Computed values

Calculations on In4TeSeS2 in Cm with LDA yield a formation energy of -0.5 eV/atom.

Calculations on MoVS2Se2 in P3m1, No. 156 with r2SCAN+D3(BJ) yield a volume of 19 Å³/atom.

Calculations on Ti3Co2Cu3 in P-62m, No. 189 with PET-OMat-S (machine-learned potential) yield a volume of 13 Å³/atom.

Calculations on Ge3Pb5 in P-43m, No. 215 with PBEsol yield a formation energy of 0.3 eV/atom.

Calculations on TaTi3CN in Imm2, No. 44 with r²SCAN yield a density of 7.350 g/cm³, a mean distance to the nearest neighbour of 2.072 Å, a lattice constant a of 4.175 Å, a lattice constant b of 4.260 Å, a lattice constant c of 8.905 Å and a mean distance from the Ti site to its 3 nearest neighbours of 2.096 Å.

Calculations on Pd2Tl3 in P-3m1 with HSE06 yield a theoretical band gap of 0.0 eV.

With PBEsol, we obtain for ordered Mg0.5Cd0.5Se0.5S0.5 in Pmm2, No. 25 a formation energy of -0.9 eV/atom.

With PBEsol, we obtain for TiNiZnIn in F-43m, No. 216 (remark: without LO-TO splitting) a highest zone-center phonon of 224 cm-1.

Calculations on Na2LiTaSSe3 in Cm, No. 8 with PBEsol yield a volume of 38 Å³/atom.

With SG4, we obtain for Sn6STe5 in P-3m1 (at 4 GPa) (remark: without LO-TO splitting) a highest zone-center phonon of 202 cm-1.

Calculations on Ta2ZrN3 in Ima2, No. 46 (on the lattice of Ta2NbN3) with PBEsol yield a resistivity at 300 K of 27 μΩ cm.

Calculations on ordered Sr0.75Ca0.25AuAs in C2/m, No. 12 with SevenNet-l3i5 (machine-learned potential) yield a bulk modulus of 53 GPa.

With r²SCAN, we obtain for CuAl3 in Pmmn, No. 59 an electron-phonon coupling constant λ of 0.321 and an electrons' mean free path at 300 K of 20.98 nm.

Calculations on SrPd2Ga3 in P6/mmm with r²SCAN yield a resistivity at 300 K of 27 μΩ cm.

With LAK, we obtain for ZrTe in P-6m2, No. 187 (-0.75% uniaxial strain along [11-20]) a volume of 25 Å³/atom. As measured, unstrained ZrTe (P-6m2) has a volume of 23.68 Å³/atom (diffraction).

With PET-MAD-S 1.6 (machine-learned potential), we obtain for MgHgZnSe3 in P3m1, No. 156 (-1% biaxial strain in the (11-20) plane) a volume of 26 Å³/atom.

Calculations on CaB2C2 in I4/mcm, No. 140 with PBEsol yield a volume of 10 Å³/atom.

With PBEsol, we obtain for YZrFeAl3 in R3m, No. 160 an elastic constant C13 of 58.70 GPa, an elastic constant C33 of 193.1 GPa, an elastic constant C44 of 64.09 GPa, a largest spin moment on one atom of 1.917 μB, a Poisson's ratio (Hill average) of 0.240 and a longitudinal speed of sound in a polycrystal of 6.119 km/s.

With LDA+SOC, we obtain for ZrRuAg2 in P4/mmm, No. 123 a theoretical band gap of 0.0 eV.

With r2SCAN+rVV10, we obtain for Zr3CuZn2 in P4/mmm, No. 123 a volume of 18 Å³/atom.

Calculations on MgHg6Te7 in R3m, No. 160 (-1.6% uniaxial strain along [0001]) with r2SCAN-L yield a theoretical band gap of 0.0 eV.

With evGW@r2SCAN, we obtain for Sr3Ga3Ge2SbO14 in P321 (+3% biaxial strain in the (0001) plane, other dimensions held) a theoretical band gap of 5.9 eV.

With r²SCAN, we obtain for Sc4GeO8 in C2/m, No. 12 a theoretical band gap of 4.0 eV.

With HSE06, we obtain for PdNiO2 in R-3m, No. 166 (remark: doubtful: the run may have ended in a false, metastable or unconverged electronic or spin state) a formation energy of -0.6 eV/atom.